According to PET-MAD-S 1.6 (machine-learned potential), zinc(II) sulfide (ZnS) [P6₄22, No. 181] has a lowest optical phonon at the zone centre (negative if imaginary) of 65.43 cm⁻¹.

At the PET-MAD-S 1.6 (machine-learned potential) level, CdTiPAs [R3m, No. 160] shows a lowest optical phonon at the zone centre (negative if imaginary) of 53.15 cm⁻¹.

At the PBE level, aluminium sulphide (Al₂S₃) [R3̄c, No. 167] ((0001) plane strained biaxially by +3%, remaining dimensions unchanged) shows a lowest optical phonon at the zone centre (negative if imaginary) of 155.2 cm⁻¹ and a mean electronic relative permittivity of 7.354.

According to PET-OMAD-S (machine-learned potential), the vanadium tungsten molybdenum silicide V₂WMoSi₈ [Cmm2, No. 35] has a lowest optical phonon at the zone centre (negative if imaginary) of 132.8 cm⁻¹.

According to r2SCAN, CaF2-type cobalt disilicide (uniaxially strained by -0.5% along [111]) has a lowest optical phonon at the zone centre (negative if imaginary) of 340.8 cm⁻¹.

According to SevenNet-l3i5 (machine-learned potential), rutile cobalt difluoride ((001) plane strained biaxially by +1.6%, remaining dimensions unchanged) has a lowest optical phonon at the zone centre (negative if imaginary) of 78.53 cm⁻¹.

According to PET-OMat-S (machine-learned potential), the cadmium antimonide Cd₃Sb₂ [Pn3̄m, No. 224] has a lowest optical phonon at the zone centre (negative if imaginary) of -38.04 cm⁻¹.

At the PBEsol level, NBT (NaBiTi₂O₆) [R3, No. 146] (uniaxially strained by -0.8% along [0001]) shows a lowest optical phonon at the zone centre (negative if imaginary) of 100.9 cm⁻¹, a mean electronic relative permittivity of 6.740, a long-wavelength refractive index (mean over directions) of 2.596 and a birefringence (extraordinary less ordinary index) of -0.210. In the lab, Na0.5Bi0.5TiO3 (alloy, R3c) shows a refractive index of 2.346 (film, at 2066 nm, ellipsometry).

At the r2SCAN level, the scandium aluminum nitride ScAl₃N₄ [Pm3̄m, No. 221] shows a lowest optical phonon at the zone centre (negative if imaginary) of 260.8 cm⁻¹, a mean electronic relative permittivity of 5.961, a long-wavelength refractive index (mean over directions) of 2.442 and a birefringence (extraordinary less ordinary index) of 0.000.

According to MACE-MPA-0 (machine-learned potential), GeSi₇ [P4̄3m, No. 215] has a lowest optical phonon at the zone centre (negative if imaginary) of 130.2 cm⁻¹.

At the PET-OMAD-S (machine-learned potential) level, the sodium mercury phosphide NaHgP [P6₃mc, No. 186] shows a lowest optical phonon at the zone centre (negative if imaginary) of 23.23 cm⁻¹.

According to MACE-MPA-0 (machine-learned potential), Hg₅Se₄Te [I4̄m2, No. 119] (uniaxially strained by -1% along [001]) has a lowest optical phonon at the zone centre (negative if imaginary) of 20.70 cm⁻¹.